At the DFT (r2SCAN) level, orthorhombic Hf$_2$PdPt (Cmmm) shows a volume per atom of 18.0 Å3/atom.
According to DFT (r2SCAN), hexagonal Mg$_5$Si (P-62m) (remark: doubtful) has a density of states within about 0.2 eV of the Fermi energy of 0.366 states/eV per atom.
According to DFT (PBEsol), tetragonal Ge$_2$Ni$_2$PtRu (P4mm) has an elastic stiffness c13 of 183.6 GPa, an elastic stiffness c33 of 340.4 GPa, an elastic stiffness c44 of 46.94 GPa, a maximum site-projected spin moment of 0.161 μB, a direction-averaged Drude plasma frequency of 2.595 eV and an intraband plasma energy for polarisation parallel to the basal plane of 2.435 eV.
At the mBJ level, wurtzite CdSe (biaxial ε$_∥$ = +1.6%, (11-20) plane) shows a calculated E$_g$^dir of 1.837 eV. Experiment gives unstrained CdSe (P63mc) a band gap of 1.7 eV (300 K).
At the hybrid DFT (HSE06) level, Ba2TlNbO6 (I4/m) shows an elastic stiffness c33 of 229.1 GPa, an elastic stiffness c44 of 0.32 GPa, a VRH Poisson's ratio of 0.438, an isotropic aggregate V$_P$ of 4.737 km s⁻¹, a polycrystalline shear wave velocity of 1.578 km s⁻¹ and a Θ$_D$ (elastic) of 217.8 K.
At the DFT (r2SCAN) level, trigonal Ni$_2$Pt$_7$ (P-31m) (at 7.5 GPa) shows a density of states within about 0.2 eV of the Fermi energy of 0.877 states/eV per atom, a spin polarisation near the Fermi level of -29.31 % and a maximum site-projected spin moment of 1.197 μB.
According to HSE03, orthorhombic Sb$_2$SnSrZn (Cmc2$_1$) has a density of states within about 0.2 eV of the Fermi energy of 0.102 states/eV per atom.
At the hybrid DFT (HSE06) level, Sn2Pb3Se6 (C2) shows a calculated E$_g$^dir of 0.869 eV.
According to DFT (r2SCAN), tetragonal CGa$_2$Mn$_2$Y (P4/mmm) (-3% [100] uniaxial strain) has a c-axis length of 5.592 Å, a D$_{calc}$ of 6.575 g/cm^3, a ⟨d$_{NN}$⟩ of 2.268 Å, a minimum distance from Y to its nearest neighbors of 2.796 Å, a first-shell Y bond distance (max.) of 3.453 Å and a mean strain normal to the load axis of 0.818 %.
At the hybrid DFT (HSE06) level, Cs2Sr2PBi (P4mm) (-1.5% biaxial strain in the (100) plane) shows a calculated E$_g$^dir of 1.564 eV.
At the PET-OMat-S+D3(BJ) (machine-learned potential) level, orthorhombic La$_2$S$_2$Se (Immm) shows a lowest zone-center optical phonon frequency (negative if imaginary) of 48.20 cm-1, a directionally averaged lattice thermal conductivity κ$_L$ at 300 K of 4.522 W/(m·K) and an isotropic average of the lattice thermal conductivity tensor at 300 K in the absence of isotopic disorder of 4.554 W/(m·K).
According to DFT (r2SCAN), orthorhombic Si$_2$Zr (Cmcm) has a volume per atom of 16.8 Å3/atom. Measurements on it find a volume of 16.79 Å³/atom (diffraction).
According to DFT (PBEsol), tetragonal BaNa$_2$Y (P4/mmm) (keeping the BaCa$_2$Y lattice) has a (ρλ)_ab of 15.09 10⁻¹⁶ Ω m² and a ρλ along the c-axis of 18.60 10⁻¹⁶ Ω m².
At the DFT (PBEsol) level, tetragonal NiPdSn$_4$ (P4/mmm) shows a lowest zone-center optical phonon frequency (negative if imaginary) of 70.91 cm-1, a phonon-limited basal-plane resistivity at 300 K of 11.44 uOhm cm, a phonon-limited electrical resistivity ρ$_c$ at 300 K of 11.80 uOhm cm, an electron-phonon interaction constant lambda of 0.358 and an average distance an electron travels between collisions at 300 K of 10.86 nm.
At the PBEsol+SOC level, hexagonal I$_3$RbV (P6$_3$/mmc) (keeping the CsVI$_3$ lattice) shows a maximum site-projected spin moment of 2.619 μB and a largest single-atom μ$_{orb}$ (magnitude) of 0.030 μB. When unstrained I3RbV (P63/mmc) is measured, the ordered moment is 1.4 μB (for V, extrapolated to 0 K).
At the RPA@r2SCAN level, monoclinic BrIIn$_2$S$_2$ (Cm) shows an enthalpy of formation of -0.84 eV per atom.